DFT results

monoclinic Y$_{2}$GeTe$_{4}$ in C2/m, monoclinic by hybrid DFT (HSE06) → calculated band gap 1.26 eV
orthorhombic Tb$_{3}$GaO$_{6}$ in Cmc2$_{1}$, orthorhombic by an optimally tuned hybrid (remark: 4f levels left out) → calculated band gap 6.15 eV
cubic ReOs$_{3}$ in Pm$\bar{3}$m, cubic by DFT (r2SCAN) → calculated band gap 0.00 eV
rhombohedral Na$_{4}$MgIn(PO$_{4}$)$_{3}$ in R3c, rhombohedral by hybrid DFT (HSE06) → calculated band gap 5.74 eV
cubic ReNi$_{7}$ in Fm$\bar{3}$m, cubic by DFT (r2SCAN) → calculated band gap 0.00 eV
orthorhombic CaGd$_{2}$O$_{4}$ in Pnma, orthorhombic by hybrid DFT (HSE06) → calculated band gap 5.00 eV
trigonal LaNiCl in P$\bar{3}$m1, trigonal by hybrid DFT (HSE06) → calculated band gap 0.58 eV
alpha-Bi$_{2}$O$_{2}$(SeO$_{3}$) in Aem2, orthorhombic by an optimally tuned hybrid with spin-orbit coupling → calculated band gap 4.04 eV
cubic Ni$_{12}$Ga$_{3}$Sn in Im$\bar{3}$m, cubic by DFT (r2SCAN) → calculated band gap 0.00 eV
CaTe3O8 in C2/c by DFT (r2SCAN) → calculated band gap 2.92 eV
NaNdBr4 in P-1 by hybrid DFT (HSE06) (remark: 4f levels left out) → calculated band gap 4.59 eV
monoclinic Sn(OH)Cl in C2/m, monoclinic by an optimally tuned hybrid with spin-orbit coupling → calculated band gap 4.15 eV
monoclinic Ba$_{3}$Ge$_{2}$Sb$_{4}$ in P2$_{1}$/c, monoclinic by DD-r2SCANH with spin-orbit coupling → calculated band gap 0.96 eV
monoclinic Al$_{5}$P$_{3}$Se$_{3}$ in Cm, monoclinic by hybrid DFT (HSE06) → calculated band gap 2.12 eV
AgCdInPo3 in Cm by hybrid DFT (HSE06) → calculated band gap 0.00 eV
tetragonal ReAlGe in I4mm, tetragonal by G0W0 with spin-orbit coupling → calculated band gap 0.19 eV
tetragonal Ba$_{3}$PtO$_{4}$ in I4/mmm, tetragonal by hybrid DFT (HSE06) → calculated band gap 3.05 eV
tetragonal KGaTe$_{2}$ in I$\bar{4}$2d, tetragonal by HSE06 with spin-orbit coupling → calculated band gap 2.00 eV
monoclinic Zn$_{2}$Te$_{3}$O$_{8}$ in C2/c, monoclinic by r2SCANh → calculated band gap 4.71 eV; vs experimental value: band gap 3.75 eV (single crystal, optical absorption)
orthorhombic CaTiO3 in Pnma by r2SCAN+rVV10 → calculated band gap 2.83 eV; vs experimental value: band gap 3.5 eV (powder)
tetragonal CaNdAlO$_{4}$ in I4mm, tetragonal by an optimally tuned hybrid (remark: 4f levels left out) → calculated band gap 5.52 eV
trigonal Sb$_{2}$Se in P$\bar{3}$m1, trigonal by rev-vdW-DF2 → calculated band gap 0.00 eV
tetragonal Sr$_{4}$SbAsO in I4mm, tetragonal by hybrid DFT (HSE06) → calculated band gap 1.76 eV
CdSiP$_{2}$ chalcopyrite by hybrid DFT (HSE06) → calculated band gap 2.02 eV; vs experimental value: band gap 2.2 eV
monoclinic (C$_{4}$H$_{3}$O$_{2}$N$_{2}$F)(C$_{2}$H$_{3}$OF$_{3}$) in P2$_{1}$, monoclinic by an optimally tuned hybrid → calculated band gap 6.48 eV
cubic ZrO$_{2}$ in Fm$\bar{3}$m, cubic by an optimally tuned hybrid with spin-orbit coupling → calculated band gap 5.41 eV; vs experimental value: band gap 5.8 eV (cubic fluorite, indirect)
zircon-type TbVO$_{4}$ by hybrid DFT (HSE06) (remark: 4f levels left out) → calculated band gap 4.49 eV
orthorhombic MnFe$_{5}$ in Amm2, orthorhombic by DFT (r2SCAN) → calculated band gap 0.00 eV
monoclinic KSmGeSe$_{4}$ in P2$_{1}$, monoclinic by hybrid DFT (HSE06) (remark: 4f levels left out) → calculated band gap 2.60 eV; vs experimental value: band gap 2.2 eV
Zn2GaO2N in Cmc21 by hybrid DFT (HSE06) → calculated band gap 2.61 eV
triclinic AsTeS$_{2}$ in P1, triclinic by hybrid DFT (HSE06) → calculated band gap 2.26 eV
orthorhombic In$_{2}$SiO$_{5}$ in Pnnm, orthorhombic by PBE0 → calculated band gap 4.61 eV